DFT results

- Al2SiO5 (C2/c): DFT (r2SCAN) cell volume per atom 8.4 A^3/atom [observed: Al2SiO5 (P-1): volume 9.19 Å³/atom (diffraction)]